DFT results

When Ti2CSn MAX phase is calculated with DFT (LDA), the density of states within about 0.2 eV of the Fermi level is 0.447 states/eV per atom.
When AlB2-type magnesium diboride (uniaxial strain ∥ [0001]: -0.8%) is calculated with DFT (PBE), the density of states within about 0.2 eV of the Fermi level is 0.234 states/eV per atom, the mean Fermi velocity is 8.383 10⁵ m/s, the Drude plasma energy (mean over directions) is 7.064 eV, the Drude plasma energy (in the basal plane) is 7.124 eV, the Drude plasma energy (along c) is 6.942 eV and the resistivity times mean free path, ρλ (mean over directions) is 9.075 10⁻¹⁶ Ω m². Measurements on MgB2 (P6/mmm) find a plasma energy of 6.3 eV (roughly, along c, from the spectral weight below 1.7 eV, at room temperature, by ellipsometry and reflectivity, on a single crystal). Measurements on unstrained MgB2 (P6/mmm) find a plasma energy of 6.3 eV (in the basal plane, 295 K, ellipsometry and reflectivity).
When rocksalt yttrium arsenide is calculated with DFT (r2SCAN), the density of states within about 0.2 eV of the Fermi level is 0.078 states/eV per atom.
When 3C-silver (+1.5% equibiaxial strain in (001), other strain components zero) is calculated with DFT (PBEsol), the density of states within about 0.2 eV of the Fermi level is 0.269 states/eV per atom, the mean Fermi velocity is 14.05 10⁵ m/s, the Drude plasma energy (mean over directions) is 9.074 eV, the Drude plasma energy (in the basal plane) is 9.074 eV, the Drude plasma energy (along c) is 9.073 eV and the resistivity times mean free path, ρλ (mean over directions) is 8.494 10⁻¹⁶ Ω m². As measured, unstrained Ag (Fm-3m) has a plasma energy of 9.12 eV (Drude model), a plasma energy of 9.2 eV (Drude plasma energy) and a plasma energy of 9.2 eV (optical constants).
We ran PBE+D3(BJ) on AgIn3 in P-6m2 and found that its density of states within about 0.2 eV of the Fermi level is 0.388 states/eV per atom.
When ZrAg in P4/nmm (on the lattice of TiAg) is calculated with DFT (r2SCAN), the density of states within about 0.2 eV of the Fermi level is 0.518 states/eV per atom and the mean Fermi velocity is 4.344 10⁵ m/s.
When tetragonal PtAl2 in I4/mmm is calculated with rSCAN, the density of states within about 0.2 eV of the Fermi level is 0.225 states/eV per atom and the mean Fermi velocity is 10.04 10⁵ m/s.
When WC-type niobium nitride (under 1.5 GPa) is calculated with LDA (VWN), the density of states within about 0.2 eV of the Fermi level is 0.123 states/eV per atom.
We ran DFT (r2SCAN) on tetragonal CsO2 in I4/mmm (+1% biaxial strain in the (110) plane) and found that its density of states within about 0.2 eV of the Fermi level is 2.209 states/eV per atom, its mean Fermi velocity is 0.875 10⁵ m/s, its Drude plasma energy (mean over directions) is 1.728 eV, its resistivity times mean free path, ρλ (mean over directions) is 14.66 10⁻¹⁶ Ω m², its energy relative to the unstrained cell is 1.040 meV/atom and its mean in-plane stress, positive in tension is 0.553 GPa.
We ran AM05 on tetragonal MoAg in P4/nmm and found that its density of states within about 0.2 eV of the Fermi level is 0.757 states/eV per atom and its mean Fermi velocity is 4.012 10⁵ m/s.
When β-AgLi in Pm-3m is calculated with rSCAN, the density of states within about 0.2 eV of the Fermi level is 0.274 states/eV per atom.
We ran DFT (LDA) on hexagonal close-packed magnesium and found that its density of states within about 0.2 eV of the Fermi level is 0.369 states/eV per atom and its mean Fermi velocity is 10.48 10⁵ m/s.